Computed values

Compound	Space group	experiment	Functional	Result
Tl3CrCl5	I4/mcm	-	r2SCAN+U+rVV10	volume 27.6 Å³ per atom
Li₂IrCuZn₂	P3̄m1, trigonal	-	r2SCAN meta-GGA	net magnetic moment 0.00 μB per atom
ordered Na₀.₅Li₀.₅MgF₃	R3, rhombohedral	-	HSE06 hybrid DFT	calculated band gap 9.58 eV
MgAu(CN)₃	P2₁/m, monoclinic	-	r2SCAN, on the structure from r2SCAN	electronic permittivity in r2SCAN 3.45
TiFeCoGe	F4̄3m, cubic	-	r2SCAN meta-GGA	formation energy -0.38 eV per atom
FeCr₂O₄ (iron chromite)	I4₁/amd, tetragonal	-	r2SCAN+U	splitting of the conduction edge between the spins 0.21 eV
NaCo₄Se₄	Pmm2, orthorhombic	-	r2SCAN meta-GGA	formation energy -0.38 eV per atom
CaAl₂Se₄	Cccm, orthorhombic	-	HSEsol	calculated band gap 3.83 eV
Li₂Te (lithium telluride)	P6₃/mmc, hexagonal	Li2Te (Fm-3m): volume = 22.93 Å³/atom (diffraction)	r2SCAN+D4	volume 22.9 Å³ per atom
tetragonal CsPb₂Cl₅	I4/mcm, tetragonal	volume = 30.19 Å³/atom (223 K, diffraction)	r2SCAN+rVV10	volume 29.6 Å³ per atom
AcTh₂H₆	I4/mmm, tetragonal	-	r2SCAN+rVV10	net magnetic moment 0.00 μB per atom
Gd2O	R-3m	-	r2SCAN meta-GGA	net magnetic moment 0.00 μB per atom
GaP (gallium phosphide)	I4̄3d, cubic	GaP (F-43m): volume = 20.24 Å³/atom (diffraction)	HSE06 hybrid DFT	volume 19.7 Å³ per atom
CsGeIO₆	P312, trigonal	-	r2SCAN+rVV10	volume 16.5 Å³ per atom
LiCrO₂ (lithium chromium oxide)	P6₃mc, hexagonal	LiCrO2 (R-3m): volume = 8.76 Å³/atom (diffraction)	r2SCAN+U	volume 8.8 Å³ per atom
GaO (gallium monoxide)	Imm2, orthorhombic	-	r2SCAN meta-GGA	volume 15.3 Å³ per atom
La(AsF₆)F₂	C2/c, monoclinic	-	r2SCAN meta-GGA	formation energy -3.12 eV per atom
SrNi₂AsP	P4/nmm, tetragonal	-	r2SCAN meta-GGA	formation energy -0.79 eV per atom
LiAcF₄	I4₁/a, tetragonal	-	HSE06 hybrid DFT	calculated band gap 9.29 eV
ThIr3Si2	P6/mmm	-	r2SCAN meta-GGA	density 14.40 g/cm³; energy above competing phases 55 meV/atom; cohesive energy 7.11 eV/atom; states at Fermi level 0.30 per eV per atom
antiferrodistortive strontium titanate	-	SrTiO3 (cubic perovskite, Pm-3m): highest zone-centre phonon = 546.1 cm⁻¹ (single crystal, 300 K, FTIR reflectivity)	r2SCAN, harmonic	lowest optical phonon at Γ (negative if imaginary) by r2SCAN -86 cm⁻¹; highest phonon at Γ without the LO shift by r2SCAN 835 cm⁻¹; lowest phonon among the waves that double the cell (negative if imaginary) by r2SCAN 66 cm⁻¹; most imaginary phonon (negative, or 0 if there is none) by r2SCAN -86 cm⁻¹; top of the phonon spectrum by r2SCAN 835 cm⁻¹
TlHgCl₃	Pnma, orthorhombic	-	r2SCAN+rVV10	density 6.33 g/cm³; energy above competing phases -15 meV/atom; cohesive energy 2.43 eV/atom
GdBS3	P-1	-	r2SCAN meta-GGA	calculated least direct gap 2.50 eV
Dy₃IrAl₃Si₂	P6̄2m, hexagonal	-	DFT (PBE)	volume 19.4 Å³ per atom
SrSn₂As₂	P3̄m1, trigonal	-	HSE06 hybrid DFT	calculated least direct gap 0.26 eV; density 5.32 g/cm³; energy above competing phases 36 meV/atom
CsTlHfF₆	P3m1, trigonal	-	r2SCAN meta-GGA	formation energy -3.44 eV per atom
La2LuCl9	P63	-	lattice dynamics at Γ (perturbation theory in HSE06, with r2SCAN's k-mesh correction)	lowest optical vibration at Γ 30 cm⁻¹; highest vibration at Γ, without the longitudinal shift 300 cm⁻¹
BaMg₂Ga₂N₄	Cm, monoclinic	-	r2SCAN meta-GGA	volume 13.4 Å³ per atom
MgSiAs₂ (magnesium silicon arsenide)	Pna2₁, orthorhombic	MgSiAs2 (I-42d): optical gap = 1.83 eV (at an unstated temperature)	G0W0@r2SCAN	least direct gap by G0W0 from r2SCAN 2.62 eV; excess of the least direct gap over the band gap by G0W0 from r2SCAN 0.21 eV
TiFeRu₄Sn₂	I4₁/amd, tetragonal	-	r2SCAN+rVV10	formation energy -0.39 eV per atom
IrSeI	F4̄3m, cubic	-	r2SCAN+rVV10	bulk modulus 46 GPa; shear modulus 23 GPa; Young's modulus 60 GPa
SnSO3	R-3	-	r2SCANh	calculated least direct gap 4.24 eV; density 3.34 g/cm³; energy above competing phases 264 meV/atom